Computed values

We ran DFT-PBE on the (11-20) face of Pb₂SSe [R-3m, no. 166] (4.3 Å thick film) and found that its ionization energy is 4.8 eV.
We ran DFT-PBEsol on the (010) face of AlInP₂ [Pmc2₁, no. 26] (13.8 Å thick film) and found that its electron affinity is 4.0 eV.
When Ti₂ZrHf₂N₅ [C2/m, no. 12] is calculated with DFT-r2SCAN, the density of states within about 0.4 eV of the Fermi level is 0.377 states/eV per atom.
We ran DFT-PBEsol on the (11-20) surface of CoAg [P-6m2] (8.0 Å film) and found that its magnetic moment is 0.8 μB per atom.
When a 2D slab of NbLaN₂Cl₂ [R3m, no. 160] (1-layer) is calculated with optB88-vdW (remark: doubtful: it includes the strain energy of another functional's geometry), the formation energy is -1.8 eV per atom.
We ran revPBE+D3(BJ) on a 2D slab of gallium monotelluride (GaTe) and found that its ionization energy is 5.1 eV.
We ran DFT-PBE on a neutral Cu interstitial in LaScNb2O8 [I-4] (24-atom cell) and found that its net spin moment of the cell is 1 μB.
When the (11-20) face of Zn₂MgTe₃ [P3m1, no. 156] (8.7 Å thick film) is calculated with DFT (LDA), the calculated band gap is 1.9 eV.
When titanium orthosilicate (TiSiO₄) [Cmmm, no. 65] is calculated with r²SCAN+rVV10, the calculated smallest direct gap is 1.492 eV.
We ran DFT-PBE on MoTiN₂ [P-3m1, no. 164] and found that its volume is 10 Å³ per atom.
When BiSbS3 [P21/m] is calculated with PET-OMAD-S+D3(BJ) (machine-learned potential), the formation energy is -0.4 eV per atom.
We ran DFT (LDA) on a sheet of SnGeS2 and found that its ionization energy is 5.1 eV.
We ran DFT-PBE on a neutral Si interstitial in pyrite-type SiAs2 [Pa-3] (24-atom cell) and found that its density of states within about 0.4 eV of the Fermi level is 0.246 states/eV per atom.
When a molybdenum substitutional on niobium (Mo_{Nb}) in NbVSe₄ [P-6m2, no. 187] (1/4 substitution) is calculated with PBE+D3(BJ), the substitution energy is 0.5 eV.
When Al₇P₂As₅ [R3m, no. 160] is calculated with HSE06@PBE, the calculated widest gap near the Fermi level is 2.032 eV and the calculated gap between filled and empty levels is 2.032 eV.
When marcasite-type chromium diantimonide is calculated with DFT-PBE, the magnetic moment is 0.7 μB per atom. As measured, CrSb2 (I4/mcm) has a saturation moment per atom of 0.4 μB (saturation moment).
We ran DFT-HSE06 on the (100) surface of K4NaCl5 [C2/m] (6.4 Å film) and found that its calculated band gap is 4.1 eV.
When a neutral native lithium interstitial (Liᵢ) in LiAsSe₂ [C2/m, no. 12] (32-atom simulation cell) is calculated with DFT-r2SCAN, the largest shift of a host atom is 0.352 Å.
When Al₄GaP₃As₂ [Imm2, no. 44] is calculated with DFT-PBEsol, the calculated smallest direct gap is 1.345 eV.
We ran DFT-r2SCAN on AlInS₃ [P6₃/mmc, no. 194] and found that its lattice constant a is 3.939 Å and its lattice constant c is 15.34 Å.
We ran RPBE on a neutral indium antisite on the bismuth site (In_{Bi}) in InGaAsBi [Pmm2, no. 25] (+2.4% biaxial strain in the (100) plane ({100} in the parent tetragonal cell), 32-atom supercell, referenced to the pure elements) (remark: doubtful: it includes the strain energy of another functional's geometry) and found that its formation energy is 0.1 eV.
When the (11-20) surface of Al2AsSb [P3m1] (8.4 Å film) is calculated with HSEsol, the electron affinity is 3.7 eV.
We ran LAK on a sheet of 2H-SnS2 [P-3m1] (1 layer) and found that its ionization energy is 7.2 eV. In the lab, SnS2 (P-3m1) shows an ionisation energy of 6.44 eV (single crystal, 300 K, slight surface contamination, possible band bending, XPS).
We ran DFT-PBE on Hf₅N₅O₂ [C2/m, no. 12] and found that its volume is 12 Å³ per atom.
When a 2D slab of rhombohedral moly disulfide (1-layer) is calculated with rev-vdW-DF2, the ionization energy is 6.1 eV. When MoS2 (2H monolayer, P63/mmc) is measured, the ionisation energy is 6.02 eV (monolayer, UPS).
When SnGeSTe [Cm, no. 8] is calculated with PET-MAD-S 1.6 (machine-learned potential), the lowest optical phonon at the zone centre (negative if imaginary) is 71.01 cm⁻¹.
We ran DFT-PBE on Al₂Ni₃Sb₂ [Cm, no. 8] and found that its calculated band gap is 0.0 eV.
When a neutral tin vacancy (V_{Sn}) in A15 SnZr₃ (32-atom simulation cell) is calculated with DFT-r2SCAN, the mean outward shift of the defect site's first shell of neighbours is 0.009 Å and the largest shift of a host atom is 0.020 Å.
We ran DFT-PBEsol on the (10-10) surface of wurtzite InN [P63mc] (12.4 Å film) and found that its ionization energy is 5.2 eV.
We ran DFT-r2SCAN on the (010) face of InAl₃P₂Sb₂ [Cm, no. 8] (4.2 Å thick film) and found that its electron affinity is 3.6 eV.
When a tellurium substitutional on selenium (Te_{Se}) (site 2 of 2) in Cd₃S₂Se [P3m1, no. 156] (1/6 substitution) is calculated with HSE06@PBE, the calculated widest gap near the Fermi level is 1.329 eV and the calculated gap between filled and empty levels is 1.329 eV.
We ran DFT-HSE06 on a neutral tungsten antisite on the selenium site (W_{Se}) (site 1 of 3) in MoW₃Se₆Te₂ [P-6m2, no. 187] (36-atom simulation cell) (remark: doubtful) and found that its net spin moment of the cell is 0.500 μB and its largest spin moment on one atom is 0.240 μB.